Simulation summary

| crystal | symmetry | system | theory | remark | result | measured |
|---|---|---|---|---|---|---|
| rhombohedral Al3In2Sb5 | R3m | - | mTASK | - | calculated smallest direct gap 1.681 eV | - |
| orthorhombic B2CoMo2 | Immm | - | PET-OMAD-S (machine-learned potential) | - | volume 10.0 Å³/atom | - |
| trigonal Ba3O9Sc2Zr | P-3m1 | +4.5% (11-20) biaxial strain, out-of-plane dimension fixed | r2SCAN | - | mean distance to the nearest neighbour 2.306 Å; shortest distance from Sc to its first shell of neighbours 2.143 Å; longest distance from Sc to its first shell of neighbours 2.229 Å | - |
| tetragonal Ga2GeTe | I-42d | +3% (001) biaxial strain, out-of-plane dimension fixed | CAM-B3LYP | - | calculated smallest direct gap 2.582 eV; energy relative to the unstrained cell 17.64 meV/atom; mean in-plane stress, positive in tension 3.296 GPa | - |
| TiRhCo2 | P4/mmm | - | r2SCAN+rVV10 | - | calculated band gap 0.00 eV | - |
| hexagonal Au2Ta | P6/mmm | - | PBEsol | - | volume 16.8 Å³/atom | - |
| monoclinic AlN4Sc3 | C2/m | - | HSE06 | - | calculated band gap 1.33 eV | - |
| orthorhombic PdV5 | Cmmm | uniaxially strained by -2.25% along [001] | HSE06 | - | calculated band gap 0.00 eV | - |
| KSrSb | P63/mmc | - | r2SCAN | - | formation energy -0.98 eV/atom | - |
| tetragonal AuGaZn2 | P4/mmm | - | r2SCAN+SOC | - | volume 15.9 Å³/atom | - |
| NaCl-type hafnium(IV) carbide | - | - | PET-OMAD-S (machine-learned potential) | - | shear modulus (Hill average) 160.0 GPa; Young's modulus (Hill average) 388.8 GPa; elastic constant C11 513.5 GPa; elastic constant C12 84.03 GPa; elastic constant C44 131.2 GPa; highest zone-centre vibration of the computed cell 562.1 cm⁻¹ | shear modulus 193 GPa (B1 NaCl), Young's modulus 424 GPa (rock salt), C11 500 GPa, C12 114 GPa (B1 NaCl, 298 K), C44 180 GPa |
| rhombohedral BiSe3Tl | R3m | same cell size and shape as BiInSe3 | rVV10 | doubtful: the gap is so narrow that the bands may be crossed or inverted | calculated smallest direct gap 0.636 eV | - |